First-principles data

DFT-PBE run on KCoF3 (P4/mmm) finished: theoretical electronic band gap = 0.36 eV
r2SCAN+rVV10 run on monoclinic Cs5Fe2O6 (C2/m, #12) finished: theoretical electronic band gap = 0.00 eV
hybrid DFT (HSE06) run on NaCuPdBr6 (R3) finished: theoretical electronic band gap = 0.89 eV
hybrid DFT (HSE06) run on orthorhombic CsRbHgCl4 (Ama2, #40) finished: theoretical electronic band gap = 4.44 eV
r2SCAN+rVV10 run on half-Heusler lithium zinc antimonide finished: theoretical electronic band gap = 1.15 eV
DD-r2SCANH with spin-orbit coupling run on rhombohedral Sr2MgPoO6 (R-3, #148) finished: theoretical electronic band gap = 3.80 eV
hybrid DFT (HSE06) run on orthorhombic La2HfSe5 (Pnma, #62) finished: theoretical electronic band gap = 1.43 eV
HSEsol run on trigonal Fr2HfCl6 (P-3m1, #164) finished: theoretical electronic band gap = 5.52 eV
DFT-PBE run on LuPd3S4 (Pm-3n) finished: theoretical electronic band gap = 0.00 eV
DFT (r2SCAN) run on tetragonal NaFe2P2 (I4/mmm, #139) finished: theoretical electronic band gap = 0.00 eV
hybrid DFT (HSE06) run on monoclinic germanium monophosphide (C2/m, #12) finished: theoretical electronic band gap = 1.48 eV [measured: band gap 0.9 eV]
DFT (r2SCAN) run on Fe7NiRh (P1) finished: theoretical electronic band gap = 0.00 eV
DFT-PBE run on tetragonal BaPd2As2 (P4/mmm, #123) finished: theoretical electronic band gap = 0.00 eV [measured: band gap 0 eV (a metal, no gap)]
DFT (r2SCAN) run on tetragonal Nd3Pd3Bi4 (P-4m2, #115) (remark: 4f levels left out) finished: theoretical electronic band gap = 0.00 eV
GW (G0W0 from r2SCAN) run on triclinic Hg2Pd2Se3S (P1, #1), start: r²SCAN finished: theoretical electronic band gap = 1.17 eV
DFT (r2SCAN) run on orthorhombic SrCu2O3 (Cmmm, #65) finished: theoretical electronic band gap = 1.03 eV
DFT-PBE run on orthorhombic NbCuAl (Cmcm, #63) finished: theoretical electronic band gap = 0.00 eV
DFT (r2SCAN) run on LaCu4Zn (Cmmm) finished: theoretical electronic band gap = 0.00 eV
G0W0 with spin-orbit coupling run on monoclinic LuMg2NbN4 (C2/c, #15) finished: theoretical electronic band gap = 1.99 eV
hybrid DFT (HSE06) run on tetragonal CsK3Pd2H4 (P4/mmm, #123) finished: theoretical electronic band gap = 1.42 eV
DFT (r2SCAN) run on La3SiBi2 (Cmcm) finished: theoretical electronic band gap = 0.00 eV
r2SCAN+rVV10 run on tetragonal calcium lanthanum sulphide (I-42d, #122) finished: theoretical electronic band gap = 2.46 eV [measured: CaLa2S4 (Th3P4 type, I-43d): band gap 2.7 eV (powder)]
DFT (LDA) run on hexagonal Th7Ru3 (P6_3mc, #186) finished: theoretical electronic band gap = 0.00 eV
DD-r2SCANH with spin-orbit coupling run on LuAgSe2 (P212121) finished: theoretical electronic band gap = 2.33 eV
DFT-PBE run on hexagonal W2FeBe3 (P6_3/mmc, #194) finished: theoretical electronic band gap = 0.00 eV
GW (G0W0 from r2SCAN) run on rhombohedral HfZrO2S2 (R3m, #160) finished: theoretical electronic band gap = 3.70 eV
r2SCANh run on otavite (CdCO3) (R-3c) finished: theoretical electronic band gap = 4.46 eV
hybrid DFT (HSE06) run on monoclinic TmScTeS2 (C2/m, #12) (remark: 4f levels left out) finished: theoretical electronic band gap = 1.99 eV
hybrid DFT (HSE06) run on cubic CsCaAlF6 (F-43m, #216) finished: theoretical electronic band gap = 9.48 eV
DFT-PBE run on YMg3NiSi (Cmcm) finished: theoretical electronic band gap = 0.00 eV
r2SCAN+rVV10 run on CsPdThCl7 (Pm) finished: theoretical electronic band gap = 1.56 eV
hybrid DFT (HSE06) run on monoclinic Tl2ZnF8 (C2/m, #12) finished: theoretical electronic band gap = 3.13 eV